DFT results

crystal & symmetry & system & functional & Néel temperature from energy mapping [K] & experiment \\
\hline
CoF3 & Pbam, no. 55 & - & r2SCAN+U fit to orders, Monte Carlo & 531 & CoF3 (perovskite): Néel temperature 460 K \\
BaFe2O4 & Cmc21, no. 36 & transition: Néel & r2SCAN+U fit to orders, Monte Carlo & 725 & Néel temperature 900 K \\
Cl3CoK & Pm-3m, no. 221 & - & r2SCAN+U fit to orders, Monte Carlo & 212 & - \\
LiMn4AsTe3 & P2221 & transition: Néel & r2SCAN+rVV10 fit to orders, Monte Carlo & 368 & - \\
CsFeO2 & Pca21 & transition: Néel & r2SCAN+U fit to orders, Monte Carlo & 830 & - \\
CrCsMnSe2 & P42/mmc, no. 131 & transition: Néel & r2SCAN fit to orders, Monte Carlo & 532 & - \\
BaMnO2 & P21/c, no. 14 & transition: Néel & r2SCAN+U fit to orders, Monte Carlo & 243 & - \\
FeKO2 & I-42d, no. 122 & - & r2SCAN+U fit to orders, Monte Carlo & 767 & FeKO2 (Pbca): Néel temperature 1000 K (roughly, by neutron diffraction, on a powder) \\
NiTeO4 & P21/c & transition: Néel & r2SCAN+U fit to orders, Monte Carlo & 48 & - \\
Li2CrCl2F2 & Fdd2 & transition: Néel & r2SCAN+U fit to orders, Monte Carlo & 25 & - \\
HMnO4Sn & Cc, no. 9 & transition: Néel & r2SCAN+rVV10 fit to orders, Monte Carlo & 36 & - \\
Cl3FeOZn & P-4m2, no. 115 & transition: Néel & r2SCAN+U+rVV10 fit to orders, Monte Carlo & 217 & - \\